First-principles data

We ran Boltzmann equation in r2SCAN on Mg2ZnS3 (Cc) and found that its max/min LTC anisotropy at room temperature (DFT-r2SCAN + BTE) is 1.20, its smallest principal value of the lattice thermal conductivity tensor at room temperature from the Boltzmann transport equation with r²SCAN is 11.65 W m⁻¹ K⁻¹, its mean relative phonon linewidth at room temperature (BTE, r2SCAN) is 0.87 %, its average lattice thermal conductivity at room temperature from the Boltzmann transport equation with r2SCAN is 12.81 W m⁻¹ K⁻¹ and its isotropically averaged lattice contribution to the thermal conductivity for a crystallite size of 20 nm at room temperature (DFT, r2SCAN) is 3.35 W m⁻¹ K⁻¹.
We ran Boltzmann equation in r2SCAN on Sc2IrO6 (P42/mnm) (remark: without scattering by spins) and found that its max/min LTC anisotropy at room temperature (DFT-r2SCAN + BTE) is 1.06, its smallest principal value of the lattice thermal conductivity tensor at room temperature from the Boltzmann transport equation with r²SCAN is 13.27 W m⁻¹ K⁻¹ and its orientationally averaged κ_lat at room temperature from r2SCAN is 13.55 W m⁻¹ K⁻¹.
When EuB2S4 (P21/c) is calculated with Boltzmann equation in r2SCAN (remark: without scattering by spins), the max/min LTC anisotropy at room temperature (DFT-r2SCAN + BTE) is 2.01, the smallest principal value of the lattice thermal conductivity tensor at room temperature from the Boltzmann transport equation with r²SCAN is 1.46 W m⁻¹ K⁻¹ and the orientationally averaged κ_lat at room temperature from r2SCAN is 2.15 W m⁻¹ K⁻¹.
We ran Boltzmann equation in r2SCAN+rVV10 on KYTe2 (R-3m) and found that its max/min LTC anisotropy at room temperature (DFT-r2SCAN + BTE) is 1.74, its smallest principal value of the lattice thermal conductivity tensor at room temperature from the Boltzmann transport equation with r²SCAN is 2.42 W m⁻¹ K⁻¹, its r2SCAN+vdW average phonon linewidth-to-frequency ratio at room temperature is 1.3 % and its average lattice thermal conductivity at room temperature from the Boltzmann transport equation with r2SCAN is 3.61 W m⁻¹ K⁻¹.
When La3Ge2Cl (Immm) is calculated with Boltzmann equation in r2SCAN (remark: without scattering by electrons; metallic, and in good metals electrons carry most of the heat; the lattice part leaves out scattering by electrons, so may be too high), the max/min LTC anisotropy at room temperature (DFT-r2SCAN + BTE) is 2.02, the smallest principal value of the lattice thermal conductivity tensor at room temperature from the Boltzmann transport equation with r²SCAN is 3.98 W m⁻¹ K⁻¹ and the orientationally averaged κ_lat at room temperature from r2SCAN is 6.24 W m⁻¹ K⁻¹.
When Cu2HgSnTeS3 (Cm) is calculated with Boltzmann equation in r2SCAN (remark: without scattering by electrons), the max/min LTC anisotropy at room temperature (DFT-r2SCAN + BTE) is 1.46, the smallest principal value of the lattice thermal conductivity tensor at room temperature from the Boltzmann transport equation with r²SCAN is 1.20 W m⁻¹ K⁻¹ and the average lattice thermal conductivity at room temperature from the Boltzmann transport equation with r2SCAN is 1.49 W m⁻¹ K⁻¹.
When Cu2ZnGeTe4 (I-4) is calculated with Boltzmann equation in r2SCAN+rVV10 (remark: without scattering by electrons), the max/min LTC anisotropy at room temperature (DFT-r2SCAN + BTE) is 1.07, the smallest principal value of the lattice thermal conductivity tensor at room temperature from the Boltzmann transport equation with r²SCAN is 9.98 W m⁻¹ K⁻¹ and the average lattice thermal conductivity at room temperature from the Boltzmann transport equation with r2SCAN is 10.43 W m⁻¹ K⁻¹. When Cu2ZnGeTe4 (I-4) is measured, the thermal conductivity is 3.8 W/(m K) (295 K, less the electrons' part, lattice part).
We ran Boltzmann equation in r2SCAN+rVV10 on ErAsSe (Pnma) (remark: without scattering by electrons; metallic, and in good metals electrons carry most of the heat; the lattice part leaves out scattering by electrons, so may be too high) and found that its max/min LTC anisotropy at room temperature (DFT-r2SCAN + BTE) is 3.09, its smallest principal value of the lattice thermal conductivity tensor at room temperature from the Boltzmann transport equation with r²SCAN is 2.81 W m⁻¹ K⁻¹ and its average lattice thermal conductivity at room temperature (r2SCAN+rVV10) is 6.44 W m⁻¹ K⁻¹.